{"formula": "Cd2TlNaTe4", "sg": "I-42m", "xc": "r2SCAN", "electronic permittivity by r2SCAN": 7.78}
{"formula": "(11-20) Sc4LiNa2RbO8 surface", "sg": "R3m", "xc": "r2SCAN", "semilocal electron affinity [eV]": 0.63, "semilocal ionisation energy [eV]": 3.61}
{"formula": "W3In2Li2TeO16", "sg": "P2", "xc": "r2SCAN", "bulk modulus [GPa]": 120}
{"formula": "Pd3B", "sg": "Cmcm", "xc": "r2SCAN", "density [g/cm³]": 10.16, "energy above competing phases [meV/atom]": 100, "cohesive energy [eV/atom]": 4.78, "states at Fermi level [per eV per atom]": 0.34, "lab value": "Pd3B (Pnma): density = 10.925 g/cm³ (X-ray)"}
{"formula": "HgCdZnS3HCl", "sg": "P3m1", "xc": "HSE06+D3", "energy of formation [eV per atom]": -0.62}
{"formula": "OsZn2", "sg": "P63/mmc", "xc": "r2SCAN", "net moment [μB per atom]": 0.25}
{"formula": "BiS2", "sg": "C2/m", "xc": "r2SCAN+rVV10", "energy of formation [eV per atom]": -0.37}
{"formula": "Au2BaGeS4", "sg": "I222", "xc": "r2SCAN", "density [g/cm³]": 5.97, "energy above competing phases [meV/atom]": 12, "cohesive energy [eV/atom]": 3.95}
{"formula": "GdBi3O6", "sg": "C2/c", "xc": "r2SCAN", "computed band gap [eV]": 3.16}
{"formula": "CuAlS2", "sg": "P-4m2", "xc": "r2SCAN+rVV10", "volume [Å³ per atom]": 18.1, "lab value": "CuAlS2 (I-42d): volume = 18.57 Å³/atom (diffraction)"}
{"formula": "In8ZnMg3S16", "sg": "P2/m", "xc": "r2SCAN+rVV10", "density [g/cm³]": 4.26, "energy above competing phases [meV/atom]": 19, "cohesive energy [eV/atom]": 3.75}
{"formula": "NiTi7V7O28P", "sg": "P1", "xc": "r2SCAN+U", "shear modulus [GPa]": 58, "Young's modulus [GPa]": 151}
{"formula": "Bi2YO4I", "sg": "P4/mmm", "xc": "r2SCAN+rVV10", "bulk modulus [GPa]": 77}
{"formula": "Ca3TeO6", "sg": "Ia-3", "xc": "r2SCAN", "computed band gap [eV]": 2.27}
{"formula": "(0 2 3) ZrHf2N4 surface", "sg": "Cmcm", "xc": "r2SCAN", "surface energy [J/m²]": 1.73}
{"formula": "CdRbAs", "sg": "P4/nmm", "xc": "r2SCAN", "bulk modulus [GPa]": 26}
{"formula": "MgSeO4·2H2O", "sg": "R3", "xc": "r2SCAN", "density [g/cm³]": 2.86, "energy above competing phases [meV/atom]": 42, "cohesive energy [eV/atom]": 3.84}
{"formula": "Ca2SrSiO5", "sg": "I4/mcm", "xc": "r2SCAN", "net moment [μB per atom]": 0.00}
{"formula": "Au2CuTi5", "sg": "P4/mmm", "xc": "r2SCAN", "energy of formation [eV per atom]": -0.20}
{"formula": "Os7Re2Ti8Si2", "sg": "I4/mmm", "xc": "r2SCAN", "net moment [μB per atom]": 0.00}
{"formula": "CuFe7Si4O16", "sg": "Pc", "xc": "r2SCAN+U", "density [g/cm³]": 4.46, "energy above competing phases [meV/atom]": 48}
{"formula": "Mo2Li6Te3Se4", "sg": "P312", "xc": "HSE06", "computed least direct gap [eV]": 1.28}
{"formula": "(0 1 0) Ta2CaO4 surface", "sg": "Pmm2", "xc": "r2SCAN", "surface energy [J/m²]": 1.28}
{"formula": "Ti2PTeS", "sg": "R3m", "xc": "r2SCAN+D3", "computed band gap [eV]": 0.00}
{"formula": "Sn4TeS3", "sg": "R3", "xc": "HSE06 with spin-orbit coupling", "excess of the least direct gap over the band gap by HSE06 with spin-orbit coupling [eV]": 0.14, "narrowing of HSE06's band gap by spin-orbit coupling [eV]": 0.23}
{"formula": "Mo2SeS3", "sg": "P3m1", "xc": "r2SCAN+rVV10", "computed band gap [eV]": 0.80, "lab value": "Mo2SeS3 (alloy, P63/mmc): optical gap = 1.79 eV (1 layer, photoluminescence)"}
{"formula": "W2Ga3Na3O12", "sg": "Ia-3d", "xc": "HSE06", "computed band gap [eV]": 4.17}
{"formula": "IrSbP", "sg": "Pbca", "xc": "the study of doping limits (r2SCAN+rVV10, against HSE06's band edges)", "n-type doping limit below the conduction-band bottom [eV]": -0.72, "p-type doping limit above the valence-band top [eV]": -0.77}
{"formula": "BaIrO5", "sg": "P-1", "xc": "r2SCAN+rVV10", "energy of formation [eV per atom]": -1.35}
{"formula": "(01-12) Hf5Ga2N3 surface", "sg": "R-3m", "xc": "r2SCAN", "surface energy [J/m²]": 1.69}
{"formula": "Bi4PtRh3BaK", "sg": "P-1", "xc": "r2SCAN+rVV10", "computed band gap [eV]": 0.00}
{"formula": "Ta2Cs3As4O12Cl", "sg": "P-1", "case": "Ge substituting for As (Ge_As)", "xc": "derived from HSE06, and from the study of a defect (r2SCAN, against HSE06's band edges)", "distance of the dopant's acceptor level from the nearer band edge [eV]": 2.20}